RPBE gives CsCl-type LiPd [Pm-3m] a DOS within ~0.2 eV of EF of 0.325 states/eV per atom and an average band velocity magnitude at EF of 7.654 10⁵ m/s.

As measured, Ge (Fd-3m) has a volume of 22.63 Å³/atom (298 K, diffraction). DFT (PBE) predicts that diamond-cubic germanium has a volume per atom of 24.0 Å^3/atom.

DFT (LDA) gives ordered Al0.5In0.5P [P4/mmm] a DOS within ~0.2 eV of EF of 0.519 states/eV per atom.

PET-OMat-S (machine-learned potential) gives Ga7N2P5 [R3m] an elastic stiffness constant C44 of 45.97 GPa.

PET-MAD-S 1.6 (machine-learned potential) predicts that Ti3Nb2Al3 [P63/mcm] (-0.75% equibiaxial strain in (10-10)) has a volume per atom of 17.3 Å^3/atom.

As measured, unstrained LiZnSb (GaGeLi type, P63mc) has a = 4.431, c = 7.157 Å (diffractometer) and a density of 5.222 g/cm³. DFT (LDA) predicts that LiZnSb [P63mc] (-1.2% uniaxial strain along [010]) has a cell length a of 4.295 Å, a unit-cell edge length c of 7.013 Å, a D_calc of 5.703 g/cc, a mean nearest-neighbor separation of 2.655 Å, a minimum distance from Sb to its nearest neighbors of 2.617 Å and a longest center-to-vertex distance in the Sb coordination polyhedron of 3.189 Å.

PET-MAD-S 1.6 (machine-learned potential) gives W2MoN3 [P3m1] a lowest optical phonon frequency at Γ (imaginary shown as negative) of 30.29 1/cm.

PW91 gives PdNi3 [P4/mmm] a DOS within ~0.2 eV of EF of 1.640 states/eV per atom, an average band velocity magnitude at EF of 2.293 10⁵ m/s, a spin polarization P close to the Fermi level of -74.69 % and a largest atomic spin magnetic moment of 0.685 Bohr magnetons.

PET-OMat-S (machine-learned potential) gives LiTiC2O6 [R32] (remark: without LO-TO splitting) an ω_max(Γ) of 1374 1/cm.

WC predicts that a two-dimensional structure of VS2 (vanadium disulfide) (remark: doubtful) has a magnetization M of 0.05 μB per atom.

rSCAN predicts that Ta3BiN4O4 [Cm] has a calculated VBM–CBM gap of 1.34 eV.

PET-OMat-S (machine-learned potential) predicts that Ga2AlAs3 [Imm2] (+0.8% axial strain in the [010] direction) has a lowest optical phonon frequency at Γ (imaginary shown as negative) of 76.18 1/cm.

DFT (PBE) gives C3Si5 [P3m1] a DOS within ~0.2 eV of EF of 0.224 states/eV per atom.

PET-MAD-S 1.6 (machine-learned potential) gives ordered AlTe0.5Se0.5 [P4/mmm] a volume per atom of 20.9 Å^3/atom.

DFT (PBEsol) gives NbVMoO8 [Cm] (uniaxially strained by +2% along [001], zero transverse strain) a hole effective mass (harmonic mean over directions) of 2.171 mₑ, a strain energy of 1.590 meV per atom and a uniaxial normal stress (compression negative) of 2.356 GPa.

GW (G0W0 from LDA) gives InAlSb2 [P-4m2] a calculated minimum direct band gap of 0.969 eV.

DFT (LDA) predicts that Ga2AlSbN2As2 [P3m1] has a DOS within ~0.2 eV of EF of 0.203 states/eV per atom.

SevenNet-l3i5 (machine-learned potential) predicts that Nb5MoC3N3 [P3m1] (+1.5% biaxial strain in the (0001) plane, other dimensions held) has a strain energy of 9.672 meV per atom and a mean biaxial stress (tension positive) of 9.149 GPa.

AM05 predicts that AlB6N4As3 [Cm] (in the AlB6N4P3 lattice) has a calculated VBM–CBM gap of 0.00 eV.

DFT (PBEsol) predicts that PdSi4 [Ccce] has a volume per atom of 15.0 Å^3/atom.

PET-OMAD-S (machine-learned potential) predicts that Hf6CN5 [C2/m] (-1.6% axial strain in the [100] direction) has a volume per atom of 11.4 Å^3/atom.

PET-MAD-S 1.6 (machine-learned potential) gives In3AlP3As [Pmmm] a volume per atom of 20.2 Å^3/atom.

PW91 gives Fe3AlH [Pm-3m] (AFM, alternating (111) planes) (remark: doubtful: it includes the strain energy of another functional's geometry) an energy difference E − E(FM start) of 115.9 meV per Fe atom.

Experiment gives TiN (Fm-3m) a volume of 9.49 Å³/atom (diffraction). DFT (LDA) gives rock-salt TiN [Fm-3m] a volume per atom of 9.1 Å^3/atom.